Simulation summary

According to GGA-PBE, Cu3AsP2Cl2 (space group Fmm2) (at 4.5 GPa) has a density of states within about 0.2 eV of the Fermi energy of 0.327 states/eV per atom. According to GGA-PBE, T2-MgAl2C2 (-1.2% isotropic strain within the (0001) plane) has a V/N of 11.4 A^3/atom. Experiment gives unstrained MgAl2C2 (P-3m1) a volume of 11.49 Å³/atom (298 K, diffraction). According to HSE06@PBE, AlBNP (space group P-6m2) (-2% uniaxial strain along [11-20]) has a calculated lowest direct band-gap energy E_dir of 0.772 eV. According to GGA-PBEsol, GaAl2As3 (space group Imm2, No. 44) has a maximum distance from Ga to its first-shell neighbors of 2.467 angstrom. According to GGA-PBEsol, Ni5In4Sn (space group Cm, No. 8) (at the lattice parameters of Cu5In4Sn) has a density of states within about 0.2 eV of the Fermi energy of 0.737 states/eV per atom. According to LDA, Mg2ScGa3O8 (space group Cm, No. 8) (-1.5% isotropic strain within the (001) plane) has a CBM effective mass of 0.30 m_e. At the LAK level, face-centered cubic Co shows an elastic stiffness coefficient c12 of 155.0 GPa, an elastic stiffness coefficient c44 of 157.9 GPa, a maximum local spin moment of 1.994 μB, a Poisson's ratio νH in the Hill approximation of 0.281, a polycrystalline longitudinal sound velocity of 6.053 km s⁻¹ and an aggregate shear-wave velocity VS of 3.343 km s⁻¹. Measurements on it find a C12 of 160 GPa (298 K), a C44 of 92 GPa (298 K) and a Poisson's ratio of 0.337 (β (fcc), 298 K). Measurements on Co (P63/mmc) find a longitudinal speed of sound of 5.73 km/s (298 K) and a transverse speed of sound of 3000 m/s. Measurements on Co (cubic close-packed (fcc), nanocrystalline, Fm-3m) find an ordered moment of 1.8 μB (film, 21.6 nm, for Co, 300 K, SQUID magnetometry). At the GGA-PBEsol level, Ga3Ge2 (space group P4/mbm, No. 127) (at the lattice parameters of Hf3Ge2) (remark: doubtful) shows a density of states within about 0.2 eV of the Fermi energy of 0.483 states/eV per atom.